DFT results

* RbTlPdF3Br in Pm, (001) plane strained biaxially by +1%: r2SCAN cell volume per atom 23 Å3/atom
* coesite (SiO2) in C2/c, -1.2% biaxial strain in the (100) plane: non-SCC DFTB (tight binding) cell volume per atom 11 Å3/atom; vs experimental value: unstrained SiO2 (C2/c): volume 11.39 Å³/atom (diffraction)
* MnRh2Al3 in P4/mmm: r2SCAN cell volume per atom 13 Å3/atom
* LaFBr2 in P63/mmc, +1.5% [11-20] uniaxial strain: HSE06+D3 (remark: doubtful: the cell may not be fully relaxed) cell volume per atom 28 Å3/atom
* SrAuAs in P-6m2: BEEF-vdW cell volume per atom 26 Å3/atom
* Sr4ZrPb3O12 in P-1, (010) plane strained biaxially by +1.6%: r2SCAN cell volume per atom 15 Å3/atom
* Sc6Ga2O in Fm-3m: PBEsol cell volume per atom 18 Å3/atom
* Sc3N2 in R-3m: r2SCAN cell volume per atom 14 Å3/atom
* NaSrCdBi in F-43m: SevenNet-0 (machine-learned potential) cell volume per atom 32 Å3/atom
* Co2TaSi2 in I4/mmm: r2SCAN+SOC cell volume per atom 12 Å3/atom
* Al5PAsSb3 in Imm2, at 3 GPa: PBEsol cell volume per atom 25 Å3/atom
* Pb3SnSTe3 in R3m, -2% [0001] uniaxial strain: HSE06 cell volume per atom 32 Å3/atom